crystal, space group, case, functional, remark, result, experiment
ScB5P6, No. 189, -, PBE+D3(BJ), -, DOS within ~0.4 eV of E_F 0.170 states/eV per atom, -
BiSbSeTe2, -, "2D form, +1.5% biaxial strain in its plane", PBEsol, doubtful, conduction band minimum below the vacuum level 4.8 eV, -
α-quartz silica, -, -, MACE-MPA-0 (machine-learned potential), -, atomic volume 13 Å^3/atom, volume 12.56 Å³/atom (diffraction)
NaMoSO, No. 160, -, PBEsol, -, Debye temperature Θ_D from the average sound velocity 458.6 K, -
cobalt scandium silicide Co2ScSi2, No. 139, -, MACE-MPA-0 (machine-learned potential), -, atomic volume 14 Å^3/atom, -
YAl2BSb4, No. 156, on the lattice of ScAl2BSb4, PBE, -, average nearest-neighbor distance ⟨d_NN⟩ 2.558 Å; average distance from the Y site to its 4 nearest neighbors 2.925 Å, -
niobium titanium oxide Nb3TiO8, No. 12, -3% biaxial strain in the (001) plane, PBE, -, longest Ti–neighbour distance in the first coordination sphere 2.013 Å; strain perpendicular to the (001) plane 3.584 %, -
wurtzite magnesium oxide, -, -, PET-OMAD-S (machine-learned potential), -, min. optical phonon freq. at Γ (imag. as negative) 185.5 1/cm, -
calcium zinc oxide Ca5ZnO6, No. 187, -, PBE, -, atomic volume 16 Å^3/atom, -
tellurium (Te), No. 12, -, PBE+D3(BJ), -, density 6.766 g/cm3; average nearest-neighbor distance ⟨d_NN⟩ 3.128 Å; a-axis length 7.601 Å; lattice constant b 4.419 Å; unit-cell parameter c 5.594 Å; lattice angle β of the conventional cell 90.19 deg, "Te (hexagonal (trigonal symmetry), P3121): density 6.24 g/cm³ (298 K)"
SnHfO3, R-3, -3% biaxial strain in the (0001) plane, rev-vdW-DF2, -, m_e* 0.98 m0, -
manganese zinc sulfide MnZnS2, No. 8, -, PBEsol, -, minimum first-shell distance around Zn 2.315 Å; longest Zn–neighbour distance in the first coordination sphere 2.330 Å, -
tantalum molybdenum nitride TaMoN2, No. 156, -, r²SCAN, -, DOS within ~0.2 eV of E_F 0.313 states/eV per atom, -
nickel zinc oxide NiZnO2, No. 115, -, AM05, not the ground state, computed energy band gap 0.0 eV, -
4H-tin disulfide, -, -, GW (G0W0@PBE), -, computed min. direct gap 2.239 eV, "SnS2 (CdI2 type, P-3m1): smallest direct gap 2.88 eV (single crystal, forbidden direct transitions, optical absorption)"
B5P3As2, No. 160, +1% biaxial strain in the (0001) plane, r²SCAN, -, hole effective mass m_h* harmonically averaged over directions 0.261 m0; strain energy 2.918 meV per atom; half-trace of the in-plane stress tensor (compression negative) 3.971 GPa, -